According to DFT-HSE06, GaInO₃ in Pcca, no. 54 has a calculated E_g^dir of 3.043 eV. As measured, GaInO3 (β-Ga2O3 type, C2/m) has a band gap of 3.3 eV (approximate). According to DFT-HSE06, HfSn2PtS8 in C2/m (+3% biaxial strain in the (100) plane, other dimensions held) has a calculated E_g^dir of 1.739 eV, an elastic strain energy of 12.00 meV atom⁻¹ and an average in-plane normal stress (+ tensile, − compressive) of 2.656 GPa. At the r2SCAN+D3(BJ) level, Tl2Ga2S3Te in P3m1 (at 2 GPa) shows a calculated E_g^dir of 0.356 eV. At the DFT-HSE06 level, LuGaO3 in R-3c shows a calculated E_g^dir of 5.600 eV and a hole effective mass m_h* harmonically averaged over directions of 1.125 m_0. At the PBE0 level, smithsonite (zinc(II) carbonate) (-1% biaxial strain in the (11-20) plane) shows a calculated E_g^dir of 7.592 eV. According to DFT (LDA), Ga₂In₂P₃As in Cmm2, no. 35 has a calculated E_g^dir of 0.419 eV. At the DD-r2SCANH level, TaCa₂NO₃ in Cmcm, no. 63 shows a calculated E_g^dir of 2.655 eV. According to DFT-HSE06, InGaN2 in P3m1 (-3% uniaxial strain along [0001]) has a calculated E_g^dir of 1.636 eV, an elastic strain energy of 10.44 meV atom⁻¹ and a tension-positive uniaxial stress of -8.034 GPa. Measurements on In0.5Ga0.5N (alloy, wurtzite, P63mc) find a band gap of 1.75 eV (film, 295 K, optical absorption). At the DFT-HSE06 level, aluminium oxide in R3̄, no. 148 shows a calculated E_g^dir of 7.953 eV. Experiment gives Al2O3 (α, R-3c) a band gap of 8.7 eV (single crystal). According to r2SCAN+D3(BJ), tetragonal zirconium oxide (+4.5% shear strain between [100] and [001]) has a calculated E_g^dir of 4.739 eV. As measured, ZrO2 (tetragonal, P42/nmc) has a smallest direct gap of 5.87 eV (film, nanostructure, 5 nm layers in Al2O3 nanolaminate, Al2O3 absorption subtracted, optical transmission and reflection). According to DFT-HSE06, IrLiO₂ in R3̄m, no. 166 has a calculated E_g^dir of 3.569 eV, a hole effective mass m_h* harmonically averaged over directions of 2.595 m_0, an arithmetic mean of the Voigt and Reuss shear moduli of 36.45 GPa, a Hill-averaged Young's modulus of 100.2 GPa, a C11 of 285.3 GPa and a C12 of 140.2 GPa. According to r2SCAN+rVV10, SnPbZnMgS₄ in P2/m, no. 10 (+1.2% uniaxial strain along [010]) (remark: doubtful: the gap is so narrow that the bands may be crossed or inverted) has a calculated E_g^dir of 0.323 eV. At the DFT-HSE06 level, Zn₆S₃Se₂Te in P3m1, no. 156 shows a calculated E_g^dir of 1.241 eV and a hole effective mass m_h* harmonically averaged over directions of 0.329 m_0. According to HSE06+D3(BJ), PtHfSSe₃ in P3m1, no. 156 has a calculated E_g^dir of 1.712 eV. According to evGW0@r2SCAN, AlB2P2As in I-4m2 (+1% biaxial strain in the (001) plane) has a calculated E_g^dir of 1.654 eV. According to DFT-HSE06, YInNa₂IBr₅ in P1, no. 1 (on the lattice of Na2InSbIBr5) has a calculated E_g^dir of 4.037 eV. At the DFT (LDA) level, AlIrOsZr in F4̄3m, no. 216 (on the lattice of TiOsIrAl) shows a calculated E_g^dir of 0.403 eV. At the DFT-r2SCAN level, ordered Ge₀.₂₅Si₀.₇₅ in P2/m, no. 10 (-1.5% biaxial strain in the (010) plane, other dimensions held) shows a calculated E_g^dir of 0.377 eV. According to r2SCANh, barium titanium trisulfide in R3̄c, no. 167 has a calculated E_g^dir of 0.750 eV. Measurements on BaTiS3 (quasi-1D hexagonal, P63cm) find a band gap of 0.28 eV (optical absorption). According to HISS, chalcopyrite CuBS₂ (+1.5% biaxial strain in the (100) plane) has a calculated E_g^dir of 3.350 eV. When unstrained CuBS2 (I-42d) is measured, the band gap is 3.61 eV (powder, UV-Vis diffuse reflectance). According to DFT-r2SCAN, HgRbF in P4/nmm, no. 129 (on the lattice of CsHgF) has a calculated E_g^dir of 2.457 eV. According to CAM-B3LYP, magnesium monoxide (+1% uniaxial strain along [001]) has a calculated E_g^dir of 9.885 eV. Experiment gives unstrained MgO (magnesia, Fm-3m) a band gap of 7.8 eV. According to WC, ZnHg₂Cd₂S₅ in I4̄m2, no. 119 has a calculated E_g^dir of 0.608 eV. At the LAK level, Al3PSb2 in I-4m2 (at 1.5 GPa) shows a calculated E_g^dir of 1.427 eV. According to SCAN, TaCs₃O₈ in I4̄2m, no. 121 has a calculated E_g^dir of 4.030 eV. At the PBEsol+U level, Zn₆CdHgSe₈ in P4̄2m, no. 111 shows a calculated E_g^dir of 0.848 eV. At the DFT-PBEsol level, Sr2AlO3H in I4mm (+3% biaxial strain in the (110) plane) shows a calculated E_g^dir of 4.217 eV. At the HSEsol level, ordered Sc₀.₇₅In₀.₂₅N in P4/mmm, no. 123 (+1% uniaxial strain along [001]) shows a calculated E_g^dir of 1.306 eV. According to HSE06+D3(BJ), Pt₂Sn₃S₈Se₂ in P3m1, no. 156 (-1.5% uniaxial strain along [11-20], other dimensions held) has a calculated E_g^dir of 2.094 eV, an elastic strain energy of 2.543 meV atom⁻¹ and a tension-positive uniaxial stress of -2.690 GPa. At the r2SCAN+rVV10 level, Al₂ScCNO in R3̄m, no. 166 shows a calculated E_g^dir of 0.950 eV. According to ωB97X, Mg₃Cd₃S₂Se₄ in P3̄m1, no. 164 has a calculated E_g^dir of 6.071 eV. At the M06-SX level, ilmenite-type LiNbO3 in R-3 (+2% biaxial strain in the (11-20) plane, other dimensions held) shows a calculated E_g^dir of 6.196 eV. In the lab, unstrained LiNbO3 (R3c) shows a smallest direct gap of 3.9 eV (single crystal, 298 K, direct transition).